tetragonal triiron boride in I-4, no. 82 was studied in DFT-r2SCAN, where its net moment equals 1.82 μB per atom.
Within DFT-HSE06, perovskite RbUO$_{3}$ is found to have a calculated least direct gap of 3.76 eV.
Within DFT-r2SCAN, the ordered FeGa$_{0.25}$Al$_{0.75}$(112) surface in Pmmm, no. 47 is found to have a work function of 4.72 eV.
Ba$_{2}$La$_{2}$CoTe$_{2}$O$_{12}$ in R-3, no. 148 was studied in DFT-r2SCAN, where its net moment equals 0.00 μB per atom. In the lab, it shows a saturation moment per atom of 0.1105 μB (powder, in a saturating field, 1.3 K, pulsed-field magnetisation).